We ran PET-OMat-S (machine-learned potential) on intermetallic CoCu (P-6m2, no. 187) and found that its average volume per atom is 11.3 Å³/atom. We ran GGA-PBE on the tantalum molybdenum vanadium carbide Ta3MoVC5 (R3m, no. 160) (+0.5% equibiaxial strain in (11-20)) and found that its lattice constant a is 3.127 angstrom, its lattice constant c is 38.13 angstrom, its crystal density is 11.61 g/cm^3, its average nearest-neighbour interatomic distance is 2.193 angstrom, its shortest Mo–neighbor distance in the first coordination shell is 2.197 angstrom and its maximum distance from Mo to its first-shell neighbors is 2.209 angstrom. When intermetallic NbW2Mo3 (C2/m, no. 12) is calculated with PET-MAD-S 1.6 (machine-learned potential), the bulk modulus B_0 is 189 GPa. We ran DFT-LDA on In2AlGaMg2O8 (Pm, no. 6) and found that its calculated VBM–CBM gap is 2.06 eV. When beta′-CdAg is calculated with GGA-PBE, the average volume per atom is 19.3 Å³/atom. In experiments on CdAg (Pm-3m), the volume is 18.46 Å³/atom (diffraction). We ran r2SCAN+D3(BJ) on the hafnium tin sulfide HfSn3S8 (C2/m, no. 12) (+1% equibiaxial strain in (100)) and found that its electron effective mass m* is 0.49 m0. When Sn4S3Se5 (Cm) (-4.5% biaxial strain in the (010) plane, other dimensions held) is calculated with rev-vdW-DF2, the total energy per atom referenced to zero strain is 30.92 meV atom⁻¹ and the mean biaxial stress (tension positive) is -4.905 GPa. When Mg2GeSiN4 (P21, no. 4) (+0.5% equibiaxial strain in (010)) is calculated with PBE+D3, the reciprocal of the direction-averaged inverse hole effective mass is 1.566 m0. We ran GGA-PBE on shandite-type Co3InSnS2 (-1.5% equibiaxial strain in (11-20)) and found that its lattice constant a is 5.257 angstrom, its lattice constant c is 13.42 angstrom, its crystal density is 7.271 g/cm^3, its average nearest-neighbour interatomic distance is 2.302 angstrom, its shortest Sn–neighbor distance in the first coordination shell is 2.628 angstrom and its maximum distance from Sn to its first-shell neighbors is 2.677 angstrom. In the lab, unstrained Co3InSnS2 (rhombohedral, R-3m) shows a = 5.319 Å. We ran vdW-DF-cx on K2NiF4-type Ca2SiO4 (I4/mmm) (-1% biaxial strain in the (110) plane) (remark: doubtful) and found that its reciprocal of the direction-averaged inverse hole effective mass is 1.143 m0. When a two-dimensional (2D) nanosheet of CdSeMoO6 (biaxial strain ε_∥ = +1.5%) is calculated with r²SCAN, the reciprocal of the direction-averaged inverse hole effective mass is 2.334 m0, the total energy per atom referenced to zero strain is 2.158 meV atom⁻¹ and the average in-plane stress (tensile positive) is 1.886 N/m. When the titanium molybdenum germanide TiMoGe2 (P-6m2, no. 187) (+0.8% equibiaxial strain in (0001)) is calculated with r²SCAN, the mean density of states in a window of roughly ±0.2 eV centred on E_F is 0.593 states/eV per atom, the average Fermi velocity is 3.794 10⁵ m/s, the total energy per atom referenced to zero strain is 0.666 meV atom⁻¹ and the mean biaxial stress (tension positive) is 0.830 GPa. When Ga3AlP3Sb (Amm2, no. 38) is calculated with DFT-LDA (remark: doubtful: the gap is so narrow that the bands may be crossed or inverted), the calculated direct band gap is 0.086 eV. When Mg3P2 (magnesium phosphide) (Pn-3m, no. 224) is calculated with HSE, the calculated VBM–CBM gap is 1.75 eV. As measured, Mg3P2 (Ia-3) has a band gap of 1.6 eV (approximate value). When ordered In0.5Al0.5N (R3m, no. 160) is calculated with PBE+D3, the electron effective mass m* is 0.12 m0. When the zirconium tantalum molybdenum silicide Zr2TaMoSi4 (Pmm2, no. 25) is calculated with GGA-PBEsol, the mean density of states in a window of roughly ±0.2 eV centred on E_F is 0.522 states/eV per atom. When Al5GaN6 (P3m1) is calculated with r²SCAN, the E_form is -1.47 eV/atom. When C15 NbCr2 (+2% equibiaxial strain in (001)) is calculated with SevenNet-l3i5 (machine-learned potential), the total energy per atom referenced to zero strain is 7.683 meV atom⁻¹ and the mean biaxial stress (tension positive) is 4.317 GPa. When hcp palladium is calculated with GGA-PBE, the mean density of states in a window of roughly ±0.2 eV centred on E_F is 2.467 states/eV per atom and the average Fermi velocity is 2.335 10⁵ m/s. We ran TPSS on SrVPb2 (I4/mmm) and found that its calculated VBM–CBM gap is 0.00 eV. When ordered GeS0.5Se1.5 (C2, no. 5) (-1% equibiaxial strain in (100)) is calculated with HSE06@PBE, the calculated VBM–CBM gap is 2.56 eV. We ran GGA-PBE on Zr2GeSiO8 (I-4, no. 82) (+1.5% equibiaxial strain in (110)) and found that its average volume per atom is 10.6 Å³/atom. When ordered Ta0.75Nb0.25C (I4/mmm, no. 139) (uniaxial strain ∥ [100]: -2.25%) is calculated with GGA-PBEsol, the lattice constant c is 8.922 angstrom, the crystal density is 13.17 g/cm^3, the average nearest-neighbour interatomic distance is 2.170 angstrom, the shortest Nb–neighbor distance in the first coordination shell is 2.170 angstrom, the maximum distance from Nb to its first-shell neighbors is 2.242 angstrom and the average strain perpendicular to the loading direction is 0.285 %. We ran r²SCAN on SiO2 (silicon dioxide) (Ima2, no. 46) (+2% equibiaxial strain in (001)) and found that its electron effective mass m* is 0.60 m0. In experiments on SiO2 (amorphous), the electron mass is 0.5 m_e (film, tunnelling effective mass, thermally grown thin oxide, Fowler-Nordheim tunnelling). When intermetallic IrCu3 (Pmm2, no. 25) is calculated with GGA-PBEsol, the E_form is 0.11 eV/atom. When intermetallic TiMoMn2 (Fm-3m, no. 225) is calculated with revPBE, the mean density of states in a window of roughly ±0.2 eV centred on E_F is 0.360 states/eV per atom and the average Fermi velocity is 3.449 10⁵ m/s. When CoN2 (cobalt pernitride) (P-3m1, no. 164) (constrained to the CoO2 lattice) is calculated with r²SCAN, the calculated VBM–CBM gap is 0.00 eV. We ran r2SCAN+D3(BJ) on BiSbSe3 (R3m) (remark: without LO-TO splitting) and found that its highest phonon wavenumber at q = 0 (without LO–TO splitting) is 200 cm^-1. We ran PET-OMAD-S (machine-learned potential) on rock-salt mercuric telluride (Fm-3m, no. 225) (remark: without LO-TO splitting) and found that its highest phonon wavenumber at q = 0 (without LO–TO splitting) is 89 cm^-1. In experiments on HgTe (zinc blende, F-43m), the highest zone-centre phonon is 116 cm⁻¹ (film, 1.5 K, resonant Raman scattering). When the zirconium molybdenum titanium oxide ZrMoTi2O8 (C222, no. 21) is calculated with PET-OMat-S (machine-learned potential) (remark: without LO-TO splitting), the highest phonon wavenumber at q = 0 (without LO–TO splitting) is 758 cm^-1. When SrSeS (Cc) is calculated with PBE+D3(BJ), the reciprocal of the direction-averaged inverse hole effective mass is 1.131 m0. We ran DFT-LDA on CuAlO2 (copper(I) aluminate) (P4mm, no. 99) and found that its lowest optical phonon frequency at Γ (imaginary shown as negative) is -340.3 cm^-1.